Simulation summary

r2SCAN predicts that the (010) LaY2Ni4Zn2 surface in No. 12 (8.2 Å thick) has a ⟨d_NN⟩ of 2.497 Å, a distance between the top and bottom atomic planes of the slab of 6.599 Å and a shortest interatomic distance of 2.381 Å. AM05 predicts that the (110) L21 Ni2MnIn surface (4.2 Å thick) has a density of states N(E) averaged over approximately E_F ± 0.2 eV of 0.704 states/eV per atom, an electron spin polarization in an energy window around E_F of -9.91 % and a largest atomic spin magnetic moment of 3.820 μ_B. PBEsol+DMFT predicts that a neutral Ge vacancy (site 3 of 4) in Hf5Ti5Ge6 in Amm2 (32-atom cell) has a highest long-lived on-site d-electron moment in the paramagnetic (PM) phase of 0.229 μ_B and a maximum short-time (τ = 0) d-shell moment of 1.644 μ_B. HSEsol predicts that the (010) surface of Cu2HgSiSeTe3 in Cm (12.8 Å film) (remark: doubtful: the cells may differ in a second way, such as a distortion that only some of them made, so their differences needn't come from the stated change) has an ionization energy of 5.78 eV. EAM (force field) predicts that the (101) Ti5Co4Al surface in No. 123 (8.5 Å thick) has a specific surface energy of 1.68 J/m². MS2 predicts that a neutral Ge-on-As antisite in Sc10Ge3As3 in P-62m (32-atom cell, from the pure elements) (remark: doubtful: it includes the strain energy of another functional's geometry) has a formation energy E_f of 0.70 eV. PET-OMAD-S (machine-learned potential) gives the (100) ScAlGe surface in No. 12 (16.4 Å thick) a specific surface energy of 1.08 J/m². r2SCAN gives the (11-20) TaMoN surface in No. 160 (7.4 Å thick) a density of states N(E) averaged over approximately E_F ± 0.2 eV of 0.558 states/eV per atom. PBEsol gives InGaS2 in No. 15 (remark: doubtful) a ⟨d_NN⟩ of 2.469 Å and an average distance d_avg from Ga to the 4 nearest atoms of 2.316 Å. LDA gives the (11-20) Np2NSb surface in No. 166 (10.0 Å thick) a density of states N(E) averaged over approximately E_F ± 0.2 eV of 2.976 states/eV per atom and an electron spin polarization in an energy window around E_F of 75.18 %. PBEsol gives Mg2Y2Cu in No. 72 a density of states N(E) averaged over approximately E_F ± 0.2 eV of 0.798 states/eV per atom. PBEsol gives BaZrWN4 in No. 11 (remark: without LO-TO splitting) a highest phonon wavenumber at q = 0 (without LO–TO splitting) of 960 cm-1. r2SCAN+rVV10 gives a neutral platinum antisite on the selenium site (site 5 of 6) in HfZrPtSe6 in No. 156 (36-atom host supercell) a calculated largest gap near E_F of 0.729 eV and a calculated gap between the highest occupied and lowest unoccupied levels of 0.729 eV. LAK gives a neutral germanium-site vacancy (site 3 of 7) in Ge11Si in No. 146 (48-site supercell, μ_Si at the Si-rich limit) (remark: doubtful: it includes the strain energy of another functional's geometry) a formation energy E_f of 2.93 eV. HSE06 gives a substitutional cobalt impurity at the iron site in V6FeIr in No. 200 (1 of 4 replaced) (remark: doubtful: it includes the strain energy of another functional's geometry) an energy of substitution of -0.90 eV. PET-OMat-S (machine-learned potential) gives MgCuAgZn6 in No. 8 a θ_D from elastic constants of 202.6 K. HSE06 gives the (001) ZrGe3 surface in No. 63 (11.5 Å thick) a work function φ of 4.33 eV. MACE-MPA-0 (machine-learned potential) predicts that Nb4Ru in No. 12 has a V/N of 17.3 Å3/atom. r2SCAN+D3(BJ)-ATM predicts that a free-standing 2D crystal of CuV2F12 in No. 2 (thickness of 2 layers) has an ionization energy of 8.26 eV. r2SCAN gives Pt5Cu in No. 65 a density of states N(E) averaged over approximately E_F ± 0.4 eV of 0.996 states/eV per atom. PBEsol predicts that Y2Se3 in No. 167 has a static ε_r of 17.7. PBEsol gives Al substituting for Zn (site 2 of 4) in Hg2Zn2S3Te in Pm (1 in 8) an energy of substitution of 0.02 eV. HISS predicts that the (110) Mo2RuCu surface in No. 99 (9.0 Å thick) has a work function φ of 4.82 eV. r2SCAN+D3(BJ) predicts that a free-standing 2D crystal of YFBr2 in No. 194 (thickness 1 layer) has an ionization energy of 7.86 eV. mBEEF predicts that Sc substituting for Hf in BaB2HfO6 in R-3 (1 in 4) has a calculated largest gap near E_F of 5.218 eV and a calculated gap between the highest occupied and lowest unoccupied levels of 0.000 eV. HISS gives the (010) Ba2Cu3O5 surface in No. 71 (3.9 Å thick) (remark: doubtful: it includes the strain energy of another functional's geometry) a specific surface energy of 0.50 J/m². SevenNet-l3i5 (machine-learned potential) predicts that Sn4OF6 in P212121 has a V/N of 21.1 Å3/atom. HSE06 gives a substitutional calcium impurity at the strontium site in Sr2ScSbO6 in No. 87 (1 of 8 replaced) a calculated largest gap near E_F of 5.649 eV and a calculated gap between the highest occupied and lowest unoccupied levels of 5.649 eV. HSE06 gives a neutral native nitrogen interstitial in Hf2ZrNbN4 in No. 119 (32-atom host supercell) a density of states N(E) averaged over approximately E_F ± 0.4 eV of 0.274 states/eV per atom. v2-sregTM predicts that a substitutional aluminum impurity at the gallium site in GaS in No. 166 (25% Al doping) has a calculated largest gap near E_F of 1.719 eV and a calculated gap between the highest occupied and lowest unoccupied levels of 1.719 eV. In the lab, GaS (3-layer polytype, R-3m) shows a band gap of 2.55 eV (film, room-temperature photoluminescence). HSE06 predicts that the (0001) Ir2Pt surface in No. 164 (13.4 Å thick) (remark: doubtful: it includes the strain energy of another functional's geometry) has a specific surface energy of 3.09 J/m². optPBE-vdW predicts that ScTi2Fe3 in No. 123 has a density of states N(E) averaged over approximately E_F ± 0.2 eV of 0.625 states/eV per atom.